DFT results

Crystal  Space group  Case  Method  Remark  Result  experiment
La$_{3}$Si$_{2}$N$_{3}$O$_{4}$  Immm  -  revTPSS  -  CBM effective mass 0.46 m0  -
In$_{3}$GaTe$_{4}$  Cmmm  -  PET-MAD-S 1.6 (machine-learned potential)  -  V/N 29 Å^3/atom  -
Be$_{5}$Sc  P6/mmm  -  RPBE  -  near-Fermi-level density of states (DOS, window half-width ≈ 0.2 eV) 0.275 states/eV per atom  -
CdZnTe$_{2}$  P$\bar{4}$m2  uniaxial [001] strain of -1.6%  PBE  -  harmonic mean of the directional hole effective masses 0.160 m0; E(ε) − E(0) 0.871 meV/atom; σ (uniaxial, tension positive) -0.468 GPa  -
B2 TiCu  Pm-3m  -  LAK  -  V/N 15 Å^3/atom  TiCu (P4/mmm): volume = 14.08 Å³/atom (diffraction)
LuGa$_{2}$AlO$_{6}$  R3  -  PBEsol  -  V/N 10 Å^3/atom  -
Cu$_{2}$TlSe$_{2}$  I4/mmm  -  PET-OMat-S (machine-learned potential)  -  V/N 22 Å^3/atom  -
Pb$_{4}$SnS$_{4}$Te  R3m  -  HSE03  -  calculated band gap 0.5 eV  -
HfSi  Cmmm  -  PET-MAD-S 1.6 (machine-learned potential)  doubtful: it relaxed to a cell whose proportions differ from the given one's by over 8%; without LO-TO splitting  maximum zone-center phonon frequency (no LO-TO splitting) 313 1/cm  -
Y2PCl3  P4/mmm  -1.5% biaxial strain in the (100) plane  PBEsol  -  lattice parameter c 5.144 angstrom; mass density 3.449 g/cc; average nearest-neighbour interatomic distance 2.612 angstrom; minimum first-shell coordination distance d$_{min}$ of Cl 2.572 angstrom; d$_{max}$ from Cl to its first coordination shell 2.739 angstrom; relative change in the (100) interplanar spacing 0.271 %  -
AlGaNP  Pc  -  SCAN  -  near-Fermi-level density of states (DOS, window half-width ≈ 0.4 eV) 0.052 states/eV per atom  -
CePbIn$_{2}$O$_{6}$  R32  -  r²SCAN+rVV10  -  calculated band gap 0.7 eV  -
La$_{4}$Y$_{2}$O$_{9}$  R3  -1% (0001) biaxial strain  MACE-MPA-0 (machine-learned potential)  -  V/N 16 Å^3/atom  -
CdZn$_{4}$Te$_{5}$  I$\bar{4}$m2  uniaxial [001] strain of +0.5%  bond-order (force field)  -  E(ε) − E(0) 0.082 meV/atom; σ (uniaxial, tension positive) 0.185 GPa  -
GeSiO$_{4}$  P$\bar{4}$2$_{1}$m  +2% biaxial strain parallel to (001), zero out-of-plane strain  HSE06@PBE  -  calculated band gap 4.5 eV  -
Sr2RuSnO6  P4/mmm, no. 123  -  r²SCAN  -  unit-cell parameter a 5.683 angstrom; lattice parameter c 3.989 angstrom; mass density 6.330 g/cc; average nearest-neighbour interatomic distance 2.158 angstrom; minimum first-shell coordination distance d$_{min}$ of Ru 1.987 angstrom; d$_{max}$ from Ru to its first coordination shell 1.994 angstrom  -